Calculated properties

Crystal & Space group & Case & Method & Remark & Average volume per atom [Å³/atom] & lab value \\
\hline
FeSr2I6 & Fm-3m, cubic & at 6 GPa & PET-OMat-S (machine-learned potential) & - & 30.1 & - \\
trigonal Se & - & -0.75% uniaxial strain along [11-20] & PBE+D3(BJ) & - & 24.3 & unstrained Se (P3221): volume = 27.10 Å³/atom (diffraction) \\
PtTiSe4 & P2/m, monoclinic & at 2 GPa & DFT-LDA & - & 19.8 & - \\
Pt3La3As4 & I-43d, cubic & - & DFT (PBEsol) & - & 21.8 & - \\
WTiNb2O8 & Cm, monoclinic & - & PET-OMat-S (machine-learned potential) & doubtful: it relaxed to a cell whose proportions differ from the given one's by over 8% & 14.0 & - \\
GaAgSe2 & Ama2, orthorhombic & - & PET-OMat-S (machine-learned potential) & - & 26.2 & GaAgSe2 (I-42d): volume = 24.42 Å³/atom (diffraction) \\
InTaN2O & C2/m & at 3 GPa & PET-OMat-S (machine-learned potential) & - & 12.3 & - \\
GeSc2Te4 & R-3m, rhombohedral & - & DFT-LDA & - & 28.6 & - \\
cubic Ag2O & Pn-3m, cubic & - & PET-OMat-S (machine-learned potential) & - & 18.6 & volume = 17.50 Å³/atom (diffraction) \\
ReWS2Te2 & P-6m2, hexagonal & - & PBE+D3(BJ) & - & 20.8 & - \\
Y2C2N4O & C2/c, monoclinic & +1% biaxial strain in the (001) plane & MACE-MPA-0 (machine-learned potential) & - & 12.7 & - \\
LaHfNO2 & I212121 & - & DFT (PBEsol) & - & 13.7 & - \\
Zr8Al4CN3 & P-3m1 & - & r2SCAN meta-GGA & - & 16.6 & - \\
Te2MoO9 & P4/mmm & - & PET-OMat-S (machine-learned potential) & - & 13.9 & - \\
Ni2HfSi2 & I4/mmm, tetragonal & +3% biaxial strain in the (100) plane & PET-MAD-S 1.6 (machine-learned potential) & - & 13.6 & - \\
MnPtTe2 & P-3m1 & - & SevenNet-l3i5 (machine-learned potential) & - & 22.5 & - \\
B2AlN3 & I-4m2 & - & DFT (PBEsol) & - & 7.3 & - \\
Ti2CO2 & I-4m2, tetragonal & +2.4% biaxial strain in the (110) plane & PBE+D3(BJ) & - & 12.9 & - \\
Sr2CuO4 & I4/mmm & +3% uniaxial strain along [001] & DFT-LDA & - & 12.6 & - \\
Zn3MgSe4 & R-3m, rhombohedral & - & r2SCAN meta-GGA & - & 19.2 & - \\
Zr3GeO8 & Pmmm, orthorhombic & +3% uniaxial strain along [010] & PET-MAD-S 1.6+D3(BJ) (machine-learned potential) & - & 12.2 & unstrained Zr3GeO8 (I-42m): volume = 10.91 Å³/atom (diffraction) \\
BiCoS3 & P4mm & +2% uniaxial strain along [001] & DFT (PBEsol) & - & 19.4 & - \\
Cd2InGaO5 & P63/mmc & - & MACE-MPA-0 (machine-learned potential) & - & 14.1 & - \\
Cs2TiGe3O9 & P63/m & +1.5% biaxial strain in the (0001) plane & PET-MAD-S 1.6 (machine-learned potential) & - & 16.1 & unstrained Cs2TiGe3O9 (P63/m): volume = 15.46 Å³/atom (diffraction) \\
FeY2NaO6 & R-3, rhombohedral & -1.5% uniaxial strain along [0001] & DFT (PBEsol) & - & 11.5 & - \\
Li4ZrCO6 & C2 & at 16 GPa & PET-MAD-S 1.6 (machine-learned potential) & - & 8.9 & - \\
Al3AgNi & P3m1, trigonal & +3.6% biaxial strain in the (0001) plane & r2SCAN+rVV10 & - & 16.3 & - \\
VGaRb4F12 & P-3m1, trigonal & +3% uniaxial strain along [0001] & DFT (PBEsol) & - & 17.5 & - \\
SnO2 & C2, monoclinic & +2% biaxial strain in the (001) plane & PET-OMAD-S (machine-learned potential) & - & 27.1 & unstrained SnO2 (P42/mnm): volume = 11.91 Å³/atom (diffraction) \\
SnZrCa2O6 & P4/mmm, tetragonal & at 5 GPa & rigid-ion Morse (force field) & - & 13.2 & - \\
Ge3Si3P8 & C2, monoclinic & - & DFT (PBEsol) & - & 18.8 & - \\
NiIrW2 & Pmmm, orthorhombic & - & DFT (PBE) & - & 14.4 & - \\